{"compound": "TiMoCo6", "space_group": "P-6m2", "method": "SevenNet-l3i5 (machine-learned potential)", "bulk modulus [GPa]": 212}
{"compound": "rock-salt AgCl", "space_group": "Fm-3m", "system": "at 4 GPa", "method": "GFN1-xTB (tight binding)", "remark": "doubtful", "hole effective mass (harmonic mean over directions) [m_0]": 0.868}
{"compound": "rock-salt lanthanum monotelluride", "space_group": "#225", "method": "PBEsol", "crystal density [g/cm³]": 6.784, "mean nearest-neighbour distance [Å]": 3.195, "lattice parameter a [Å]": 6.390, "average of the 6 shortest interatomic distances from the La site [Å]": 3.195, "measured": "density = 6.68 g/cm³ (cubic, theoretical density), a = 6.436 Å (diffraction)"}
{"compound": "YPS4 (yttrium thiophosphate)", "space_group": "#82", "method": "PBEsol", "hole effective mass (harmonic mean over directions) [m_0]": 0.564, "Hill-averaged shear modulus GH [GPa]": 17.02, "E_VRH [GPa]": 43.02, "elastic stiffness coefficient c11 [GPa]": 67.65, "elastic stiffness coefficient c12 [GPa]": 15.00}
{"compound": "B2 PdCu", "system": "+2.4% (001) biaxial strain", "method": "PBE", "remark": "without LO-TO splitting", "highest phonon wavenumber at q = 0 (without LO–TO splitting) [cm^-1]": 215}
{"compound": "Cu2O (dicopper oxide)", "space_group": "#224", "system": "pressurized to 4 GPa", "method": "PBEsol", "remark": "without LO-TO splitting", "highest phonon wavenumber at q = 0 (without LO–TO splitting) [cm^-1]": 686, "measured": "Cu2O (cuprite, Pn-3m) at ambient pressure: highest zone-centre phonon = 605 cm⁻¹ (single crystal, infrared reflectance with Kramers-Kronig transformation)"}
{"compound": "face-centered cubic aluminium", "method": "r2SCAN", "DOS within ~0.2 eV of EF [states/eV per atom]": 0.357, "average Fermi velocity [10⁵ m/s]": 15.30, "unscreened plasma energy averaged over polarisation directions [eV]": 12.34, "direction-averaged ρλ [10⁻¹⁶ Ω m²]": 5.353, "measured": "plasma energy = 14.98 eV, product of resistivity and mean free path = 7.6 10⁻¹⁶ Ω m² (single crystal, by Fuchs' model, residual resistivity against thickness)"}
{"compound": "GaBPSb", "space_group": "P3m1", "system": "+4.5% biaxial strain in the (0001) plane", "method": "PBEsol", "Hill-averaged shear modulus GH [GPa]": 57.68, "E_VRH [GPa]": 132.7, "elastic stiffness coefficient c11 [GPa]": 140.2, "elastic stiffness coefficient c12 [GPa]": 19.30, "elastic stiffness coefficient c13 [GPa]": 13.03}